- Ti$_3$GeO$_8$ [#8], (100) biaxial strain, ε = +1.5%: PET-OMat-S+D3(BJ) (machine-learned potential) strain energy E$_s$ 4.506 meV per atom, mean in-plane stress σ$_∥$ (positive = tensile) 4.173 GPa
- AuAg$_2$In$_2$ [#41]: PET-OMAD-S (machine-learned potential) lowest ω$_{opt}$(Γ) (< 0 if imaginary) -31.95 1/cm
- TaSnSe$_4$, free-standing 2D crystal: PW91 work function 5.24 eV
- w-BN [P63mc], +1% uniaxial strain along [0001]: DFT (r2SCAN) calculated lowest direct bandgap 8.916 eV; vs experiment: BN (hexagonal layered, P63/mmc): smallest direct gap = 6.36 eV (film, 300 K, photocurrent excitation spectroscopy)